Calculated properties

* TeS₇Cl₂ [Cm]: r2SCAN+D4 magnetic moment per atom 0.00 Bohr magnetons per atom
* Li₄PbO₄ (lithium orthoplumbate) [P4̄3m]: HSE06 calculated smallest direct gap 3.07 eV
* tungsten cobalt nickel silicide (W₂Co₂NiSi) [Cmcm]: r2SCAN K0 273 GPa
* Gd6FeBi2 [P-62m]: r2SCAN+rVV10 magnetic moment per atom 5.12 Bohr magnetons per atom
* manganese nickel nitride (MnNi₃N) [P4/mmm]: r2SCAN enthalpy of formation -0.13 eV atom⁻¹
* VO (vanadium monoxide) [Cmcm], transition: Néel: r2SCAN fit to orders, mean field mean-field Néel temperature T_N from energy mapping 2018 K
* ScTaIr₂ intermetallic [I4/mmm]: PBE enthalpy of formation -0.69 eV atom⁻¹
* SrGeO₃ (strontium germanate) [P2₁2₁2₁]: r2SCAN calculated smallest direct gap 4.32 eV; vs measured: SrGeO3 (cubic perovskite, Pm-3m): smallest direct gap 3.5 eV
* hexagonal LiSrPO4 [P63]: r2SCAN magnetic moment per atom 0.00 Bohr magnetons per atom
* PdPtCuGa intermetallic [I4̄m2]: r2SCAN atomic volume 13.8 Å³ per atom
* beta-lanthanum scandium borate: r2SCAN atomic volume 11.1 Å³ per atom; vs measured: LaSc3(BO3)4 (Cc): volume 11.10 Å³/atom (diffraction)
* BaFe₂O₄ (barium monoferrite) [Ama2]: PBE magnetic moment per atom 0.00 Bohr magnetons per atom
* RbLuTe2 [R-3m]: HSE06 calculated smallest direct gap 2.95 eV
* TiBe2Ga [Fm-3m]: r2SCAN maximum atomic magnetic moment μ_max 0.68 Bohr magnetons, magnetization 0.00 T, absolute value of the spin polarization at EF 0.0 %, ferromagnetic stabilization energy relative to the lowest competing magnetic order -31 meV per magnetic atom
* spinel ZIS: r2SCANh atomic volume 21.4 Å³ per atom; vs measured: volume 21.21 Å³/atom (diffraction)
* Ca2RuRhIn2 [P21/m], no spin: r2SCAN K0 77 GPa